revTPSS run on Ti2HfVO8 in Pm finished: maximum local spin moment = 0.906 μB
DFT (r2SCAN) run on rutile-type RuO2(100) surface, t_film = 6.7 Å finished: vacuum work function = 5.78 eV; vs measured: RuO2 (P42/mnm): work function = 5 eV (approximate, electrode)
HSE06@PBE run on chalcopyrite AgGaSe2 in I-42d, (110) surface, 6.4 Å film finished: calculated Eg = 2.47 eV; vs measured: bulk AgGaSe2 (chalcopyrite, I-42d): band gap = 1.8 eV (298 K, direct)
DFT (PBE) run on Si2GeO6 in C222 (remark: doubtful: the cell and its end members may not have kept one structure) finished: enthalpy of mixing ΔH_mix from the P6422 end members SiO2 and GeO2 = 4.028 meV/atom
PET-OMAD-S+D3(BJ) (machine-learned potential) run on HgZnSSe in P3m1 finished: c44 = 15.16 GPa, Poisson's ratio νH in the Hill approximation = 0.370, polycrystalline longitudinal elastic wave velocity vl = 3.642 km/s, vt (polycrystal) = 1.652 km/s, ΘD (elastic) = 194.9 K
DFT (PBE) run on TiTaAl4 in Amm2 finished: density of electronic states g(E) within roughly 0.2 eV on either side of the Fermi level = 0.570 states/eV per atom
HSE03 run on ZnSiN2(11-20) surface in R3m, t_film = 9.2 Å finished: calculated Eg = 2.13 eV
DFT (PBEsol) run on BiSb in R3m finished: cell length a = 4.429 angstrom, c-axis lattice parameter = 11.36 angstrom, mass per unit volume = 8.543 g/cm³, avg. NN distance rNN = 2.999 angstrom, minimum interatomic distance = 2.999 angstrom; vs measured: BiSb (R-3m): density = 8.392 g/cm³ (284.15 K, specific gravity of Bi-Sb alloy)
DFT (PBE) run on MgZn5O6 in Cm, neutral O vacancy (site 3 of 6), 36-atom cell, from the pure elements finished: defect formation enthalpy ΔHf = 4.13 eV
DFT (PBE) run on Mg2Cd3ZnTe6 in P2, Bi_Cd center (site 1 of 2), 1/6 substitution (remark: doubtful: the moment doesn't fit the electron count, so bands are partly filled on this k-mesh) finished: total spin moment ms of the cell = 0.748 μB, maximum local spin moment = 0.223 μB
HSE03 run on HfSe2, sheet finished: ionization potential = 5.99 eV
DFT (PBE) run on Co(001) surface in Fm-3m, t_film = 5.2 Å finished: net magnetic moment μ = 1.77 μB per atom
DFT (PBEsol) run on M'-YTaO4(010) surface in P2/c, t_film = 5.4 Å finished: ionization potential = 7.69 eV
PET-OMAD-S (machine-learned potential) run on In2Al2P3Sb in Amm2 finished: volume per atom = 24.8 Å³/atom
PBE+D3(BJ) run on In4Se3S in Cm finished: hole eff. mass (directional harmonic avg.) = 0.156 m₀
DFT (r2SCAN) run on Al5PAs3Sb in Cm finished: volume per atom = 23.5 Å³/atom
HSE06@PBE run on Sn3Si3N8 in Pm finished: calculated maximum bandgap in the neighbourhood of the Fermi energy = 2.835 eV, calculated E_gap (HOMO-LUMO) = 2.835 eV
DFT (PBEsol) run on FeNi3 in Fm-3m (remark: doubtful: the cell and its end members may not have kept one structure) finished: alloy formation energy referenced to the Im-3m phases of iron and nickel = -42.12 meV/atom
DFT (LDA) run on Si7CGe6 in Cm, Ga_Si center (site 3 of 7), 7.14% Ga-doped finished: density of electronic states g(E) within roughly 0.4 eV on either side of the Fermi level = 0.134 states/eV per atom
RPBE run on Fe2Ni, thin (10-10)-oriented layer, approximately 10 Å thick, {211} in cubic notation, with ruthenium replacing the outermost iron finished: density of electronic states g(E) within roughly 0.2 eV on either side of the Fermi level = 1.206 states/eV per atom, spin polarization near EF = -25.74 %, maximum local spin moment = 2.653 μB
DFT (PBE) run on GaAlNAs(11-20) surface in P3m1, t_film = 3.6 Å finished: ionization potential = 5.36 eV
DFT (PBEsol) run on Pt6Si2Ge in P-6 finished: enthalpy of formation = -0.58 eV atom⁻¹
DFT (LDA) run on SnSSe(110) surface in I41md, t_film = 10.6 Å finished: specific surface energy = 0.43 J/m2
HSE06@PBE run on Hf2SSe3 in Pm, Te_Se center (site 1 of 3), 1/12 substitution finished: calculated maximum bandgap in the neighbourhood of the Fermi energy = 1.168 eV, calculated E_gap (HOMO-LUMO) = 1.168 eV; vs measured: undoped Hf2SSe3 (alloy, P-3m1): band gap = 1.35 eV (300 K, optical absorption edge)